Calculated properties

Task: estimate the optB86b-vdW result for YbAgGe (P-62m).
Answer: spin moment of Yb 0.00 μB
Measurements on it find an ordered moment of 1.62 μB (for Yb, neutron diffraction).

Q: What does GGA-PBEsol give for CeNiC2 (Amm2)?
A: The net magnetic moment is 0.0 μB per atom.

Task: estimate the vdW-DF3-opt2 result for spinel cadmium chromium selenide.
Answer: isotropic shear modulus 24.3 GPa, isotropic Young's modulus 65.6 GPa, isotropic Poisson's ratio 0.348, elastic constant C11 92.6 GPa, elastic constant C12 61.5 GPa and elastic constant C13 61.5 GPa

Q: What does HSE06 give for niobium iron antimonide half-Heusler?
A: The elastic constant C33 is 369 GPa, the elastic constant C44 is 73.2 GPa and the elastic constant C66 is 73.2 GPa.

Task: estimate the vdW-DF2 result for Ba<sub>4</sub>Ga<sub>4</sub>SnSe<sub>12</sub> (P-42<sub>1</sub>c, No. 114).
Answer: lattice constant a 14.238 Å and lattice constant c 6.709 Å
In experiments on it, a = 13.607, c = 6.51 Å (tetragonal).

Q: What does vdW-DF2 give for Heusler Co<sub>2</sub>MnSi (Fm-3m, No. 225)?
A: The formation energy is -0.2 eV per atom.
Measurements on Co2MnSi (Fm-3m) find a formation enthalpy of -169.6 kJ/mol (powder, 298 K, high-temperature direct synthesis calorimetry).

Task: estimate the G₀W₀@r2SCAN, plus r2SCAN's shift by spin-orbit coupling result for orthorhombic zinc monoarsenide (r2SCAN-optimized structure).
Answer: theoretical least direct gap 1.32 eV

Q: What does revPBE+D3 give for cubic perovskite rubidium manganese fluoride?
A: The lattice constant a is 4.316 Å.
Measurements on it find a = 4.25 Å.

Q: What does an optimally tuned hybrid with spin-orbit coupling give for SrMg<sub>3</sub>SiN<sub>4</sub> (I4<sub>1</sub>/a, No. 88) (r2SCAN-optimized structure)?
A: The theoretical band gap is 4.3 eV.
In the lab, SrMg3SiN4 (I41/a) shows an optical gap of 3.9 eV (tetragonal, UCr4C4-type).

Task: estimate the LDA result for UO<sub>2</sub> (urania) (Fm-3m, No. 225).
Answer: net magnetic moment 0.7 μB per atom

Q: What does LAK give for half-Heusler LuPtBi?
A: The formation energy is -1.0 eV per atom.

Task: estimate the revTPSS result for rhombohedral titanium trifluoride.
Answer: formation energy -3.3 eV per atom
As measured, TiF3 (R-3c) has a formation enthalpy of -1435 kJ/mol (298 K).

Task: estimate the PBE+D3 result for HoNiSb (F-43m).
Answer: volume 20 Å³ per atom
In the lab, it shows a volume of 20.74 Å³/atom (diffraction).

Task: estimate the MS2 result for chalcopyrite AGSe.
Answer: lattice constant a 5.970 Å and lattice constant c 11.064 Å
Measurements on AgGaSe2 (I-42d) find a = 5.97 Å (chalcopyrite, X-ray diffraction).

Q: What does rev-vdW-DF2 give for α-tin monosulfide?
A: The volume is 25 Å³ per atom.
In experiments on it, the volume is 24.31 Å³/atom (diffraction).

Task: estimate the optB86b-vdW result for marcasite-type OsAs<sub>2</sub>.
Answer: volume 17 Å³ per atom
In the lab, OsAs2 (Pnnm) shows a volume of 16.82 Å³/atom (diffraction).

Task: estimate the r2SCAN+D3 result for zinc-blende ZnSe.
Answer: elastic constant C33 92.5 GPa, elastic constant C44 42.0 GPa and elastic constant C66 42.0 GPa
In experiments on ZnSe (F-43m), the C44 is 39.84 GPa (zinc blende).

Q: What does QSGW with the vertex give for rock-salt lithium chloride (r2SCAN-optimized structure)?
A: The theoretical band gap is 9.7 eV.
Experimentally, LiCl (Fm-3m) has a band gap of 9.4 eV.

Q: What does r2SCAN0 give for cubic zirconium dioxide (Fm-3m, No. 225)?
A: The theoretical band gap is 6.2 eV.
In the lab, ZrO2 (Fm-3m) shows a band gap of 5.8 eV (cubic fluorite, indirect).

Q: What does HSEsol give for Hg<sub>3</sub>Se<sub>2</sub>Br<sub>2</sub> (C2/m, No. 12)?
A: The volume is 29 Å³ per atom.
As measured, it has a volume of 28.79 Å³/atom (diffraction).

Task: estimate the RPBE result for AlB2-type terbium diboride.
Answer: volume 13 Å³ per atom
In experiments on it, the volume is 12.20 Å³/atom (diffraction).

Q: What does PBE+U give for rutile nickel(II) fluoride?
A: The bulk modulus is 103 GPa.
As measured, it has a bulk modulus of 119.75 GPa (298 K, isothermal).

Task: estimate the LDA result for Sc<sub>5</sub>Si<sub>3</sub> (P6<sub>3</sub>/mcm, No. 193).
Answer: volume 19 Å³ per atom

Task: estimate the MACE-MPA-0 (a learned potential that was trained on PBE), at its own relaxed structure and not DFT's result for L12 TmPt<sub>3</sub>.
Answer: formation energy -1.1 eV per atom
In experiments on it, the formation enthalpy is -364 kJ/mol (give or take 0.022, by direct synthesis calorimetry).